* SbTe2, two-dimensional crystal: r2SCAN density of states N(E) averaged over approximately E_F ± 0.2 eV 0.614 states/eV per atom
* ordered Hf0.25Ti0.75O2 [No. 71], uniaxially strained by +2% along [010]: PBE d_max from Hf to its first coordination shell 2.122 Å, strain averaged over the two transverse directions -0.192 %
* VTiNbO6 [No. 8], (001) in-plane biaxial strain of -3%: PBE lattice parameter along the a axis 14.09 Å, cell parameter along the b axis 2.931 Å, cell parameter along the c axis 4.987 Å, theoretical density 4.652 g/cm3, average nearest-neighbor distance 1.941 Å, minimum first-shell distance around O 1.874 Å
* SnSrTi2O6 [No. 99]: PBE E_form -2.70 eV per atom
* rock-salt indium monotelluride, at 3 gigapascals: PBE+D3 volume per atom 28.8 Å3/atom [observed: InTe (Fm-3m) at ambient pressure: volume = 29.22 Å³/atom (diffraction)]
* WPBr [P-6m2]: PBE+D3(BJ) volume per atom 17.8 Å3/atom
* TiSnO4 [No. 65]: MACE-MPA-0 (machine-learned potential) bulk modulus B_0 187 GPa
* Mn2AlO3F [No. 62]: PBE+U E_form -2.52 eV per atom